LiZnN (lithium zinc nitride) [P4/nmm, tetragonal] by DFT (LDA) -> crystallographic density Dx 4.900 g/cm^3, mean distance to the closest neighbouring atom 2.113 Å [observed: LiZnN (antifluorite type, F-43m): density 4.61 g/cm³]
ScTaO4 [Cmc21] by DFT (PBE) -> crystallographic density Dx 6.127 g/cm^3, mean distance to the closest neighbouring atom 1.970 Å, lattice constant a 3.751 Å, length of lattice vector b 15.92 Å, cell parameter along the c axis 5.265 Å, average distance from the Sc site to its 9 nearest neighbors 2.511 Å
cubic potassium borohydride [F-43m, cubic], under uniaxial strain of -1% in the [110] direction by DFT (PBE) -> crystallographic density Dx 1.193 g/cm^3, mean distance to the closest neighbouring atom 1.494 Å, shortest B nearest-neighbour distance 1.229 Å, maximum first-shell B–neighbour separation r_max 1.230 Å, mean ε_trans 0.263 % [observed: unstrained KBH4 (cubic, F-43m): density 1.178 g/cm³]
Cr3CuN [Pm-3m, cubic] by DFT (PBEsol) -> crystallographic density Dx 7.398 g/cm^3, mean distance to the closest neighbouring atom 2.026 Å, lattice constant a 3.743 Å, average distance from the Cu site to its 12 nearest neighbors 2.646 Å
cubic perovskite barium zirconate by DFT (r2SCAN) -> crystallographic density Dx 6.171 g/cm^3, mean distance to the closest neighbouring atom 2.277 Å, lattice constant a 4.206 Å, average distance from the Ba site to its 12 nearest neighbors 2.974 Å [observed: density 6.26 g/cm³ (pycnometry), a = 4.192 Å (cubic perovskite, powder, 300 K, X-ray diffraction)]
cubic cesium lead fluoride [Pm-3m, cubic], under uniaxial strain of -0.5% in the [001] direction by DFT (PBEsol) -> crystallographic density Dx 5.968 g/cm^3, mean distance to the closest neighbouring atom 2.595 Å, shortest Pb nearest-neighbour distance 2.390 Å, maximum first-shell Pb–neighbour separation r_max 2.404 Å, mean ε_trans 0.090 % [observed: unstrained CsPbF3 (Pm-3m): density 6 g/cm³]
SrSc2TiO6 [R32, rhombohedral] by DFT (r2SCAN) -> crystallographic density Dx 4.208 g/cm^3, mean distance to the closest neighbouring atom 1.968 Å, lattice constant a 5.568 Å, cell parameter along the c axis 14.17 Å, average distance from the Sc site to its 6 nearest neighbors 2.123 Å
KCuCl2 [P4/mmm] by DFT (PBE) -> crystallographic density Dx 2.942 g/cm^3, mean distance to the closest neighbouring atom 2.884 Å, lattice constant a 4.121 Å, cell parameter along the c axis 5.768 Å, average distance from the K site to its 6 nearest neighbors 2.904 Å